First-principles data

According to r2SCAN+rVV10, Sr2CuSiH (space group #194) has a calculated bandgap of 0.0 eV. According to r2SCAN+rVV10, Ti3TaN4(100) surface (space group #221) has a surface energy γ of 1.8 J m⁻². According to r²SCAN, La2Po2O (space group #72) has a net spin moment of 0.0 Bohr magnetons per atom. According to r2SCAN+D4, GaTa4Se9 (space group #156) has a heat of formation of -0.7 eV per atom. At the HSE level, ZrSn2 (space group #70) shows a calculated bandgap of 0.0 eV. At the r²SCAN level, Pd7B4 (space group #15) shows an average volume per atom of 12 Å^3/atom. According to r2SCAN+rVV10, Ba5Bi2S2 (space group #36) has a modulus of rigidity (G) of 13 GPa and an E-modulus of 34 GPa. At the r²SCAN level, Tl3In2AlCl18 (space group P21212) shows a heat of formation of -1.2 eV per atom. According to r2SCAN+rVV10, CsCuSnO3 (space group C2/c) has a heat of formation of -1.4 eV per atom. According to r²SCAN, SrYSc4Ga2Si2S2 (space group #59) has a modulus of rigidity (G) of 57 GPa and an E-modulus of 139 GPa. At the HSE level, RhSn10Ge4SbO32 (space group #22) shows a net spin moment of 0.0 Bohr magnetons per atom. At the r²SCAN level, Nb2Ag2Hg7Pb5S4 (space group #6) shows an average volume per atom of 25 Å^3/atom. At the r2SCAN+rVV10 level, RbAgF4(102) surface (space group #140) shows a surface energy γ of 0.3 J m⁻². At the r2SCAN+rVV10 level, the (101) surface of BeSc2Te4 (space group Pnma) shows an IP of 5.2 eV. According to r2SCAN+U, the point defect O_i in NiAs2O4 (space group #135) has a binding energy of an extra oxygen atom to the host lattice of 0.95 eV, a V(host + one O atom) − V(host) of 3.8 Å³, a net cell magnetic moment change ΔM for one added O atom of 0.00 μ_B and an absolute value of the volume change upon addition of a single oxygen atom of 3.8 Å³. At the GGA-PBEsol level, Ni4GaSi7 (space group #215) shows a bulk modulus B_0 of 156 GPa. According to r2SCAN+rVV10, Ru4Ir6Sb11Te9 (space group #1) has an average volume per atom of 23 Å^3/atom. According to r2SCANh, TlAg14In6Ga7O28 (space group #147) has a net spin moment of 0.0 Bohr magnetons per atom. At the r²SCAN level, the (111) surface of ThCu4Ag (space group F-43m) shows a ΔE_ads of undissociated CH4 at the r²SCAN level of -0.12 eV. According to r2SCANh, Be8Ge8BiP15 (space group #1) has a calculated bandgap of 1.3 eV. According to r²SCAN, La4Cu2O5Se2 (space group #115) has a net spin moment of 0.0 Bohr magnetons per atom. According to r²SCAN, BaIr3O6 (space group #63) has a bulk modulus B_0 of 106 GPa. At the r²SCAN level, the point defect V_O[0] in PbZrO4 (space group #13) (O-rich) shows an E_f of 2.3 eV. According to HSE, Nb2O5 (space group Pnma) has a calculated lowest direct bandgap of 4.46 eV. In experiments on Nb2O5 (orthorhombic T-phase, Pbam), the band gap is 3.42 eV (powder, UV-vis spectroscopy). At the r2SCAN+rVV10 level, In2AlAs3 (space group #9) shows a density of 5.10 g/cc, a decomposition energy ΔE_d (compound minus competing phases) of 3 meV/atom and a cohesive energy of 3.48 eV per atom. According to r²SCAN, Zn2PCl (space group #122) has a net spin moment of 0.0 Bohr magnetons per atom. At the r²SCAN level, Nd3Si6N11 (space group #113) (remark: 4f moments left out) shows a net spin moment of 0.0 Bohr magnetons per atom. At the r²SCAN level, orthorhombic perovskite RbNbO3 shows a heat of formation of -2.7 eV per atom. According to r²SCAN, Sr2HfTiO6 (space group #14) has a density of 6.46 g/cc, a decomposition energy ΔE_d (compound minus competing phases) of 12 meV/atom and a cohesive energy of 6.71 eV per atom. According to r2SCAN+rVV10, CuAlSi2P4 (space group #82) has a modulus of rigidity (G) of 62 GPa and an E-modulus of 156 GPa. At the r2SCAN+rVV10 level, the point defect H_i in BeAl2SnP4 (space group #82) (remark: may include the filling of a band) shows a binding energy of an extra hydrogen atom to the host lattice of -1.75 eV. At the r²SCAN level, AgCdAsS3 (space group #95) shows a bulk modulus B_0 of 44 GPa.